crystal	symmetry	system	functional	result	experiment
nickel tungsten oxide	P2/c, monoclinic	-	revPBE	largest atomic spin magnetic moment 1.586 μ_B	ordered moment = 2.25 μB (for Ni, by neutron diffraction, on a single crystal)
ordered Sc0.6Al0.4N	R-3m, rhombohedral	(0001) in-plane biaxial strain of -1.5%	PBEsol	out-of-plane strain ε_⊥ for the (0001) orientation 0.584 %	-